Within r²SCAN, KInSbH [No. 156] is found to have a mean atomic volume of 28.1 Å³ per atom. InSiHS [No. 164] was studied in r2SCAN+rVV10, where its mean atomic volume equals 21.4 Å³ per atom. SrBi<sub>7</sub>Te<sub>2</sub> [No. 166] was studied in r²SCAN, where its mean atomic volume equals 35.3 Å³ per atom. La2FeRhO6 [R-3] was studied in r2SCAN+U, where its mean atomic volume equals 12.3 Å³ per atom. Fr<sub>2</sub>GeF<sub>6</sub> [No. 225] was studied in HSE, where its mean atomic volume equals 22.5 Å³ per atom. BaTiO3 [Cmc21] was studied in r2SCAN+rVV10, where its mean atomic volume equals 13.2 Å³ per atom. As measured, BaTiO3 (R3m) has a volume of 12.85 Å³/atom (diffraction). BaGa<sub>2</sub>As<sub>2</sub>O<sub>7</sub> [No. 148] was studied in r2SCAN+rVV10, where its mean atomic volume equals 17.1 Å³ per atom. CsCl-type RuSi [No. 221] was studied in GGA-PBE, where its mean atomic volume equals 12.7 Å³ per atom.